Simulation summary

When α-Sn (Fd-3m) (at 6 GPa) is calculated with DFT (PBE), the D(EF) is 0.022 states/eV per atom.

When monoclinic Ge2Si3 (C2/m) is calculated with DFT (PBEsol), the reciprocal of the direction-averaged inverse hole effective mass is 0.165 m0.

As measured, AlAs (F-43m) has a volume of 22.67 Å³/atom (diffraction). We ran PBE+D3 on AlAs and found that its volume per atom is 23 Å³ per atom.

We ran DFT (PBEsol) on hexagonal FePd (P6_3/mmc) (ε_biax = -2% in the (0001) plane) (remark: doubtful) and found that its E(ε) − E(0) is 13.18 meV atom⁻¹.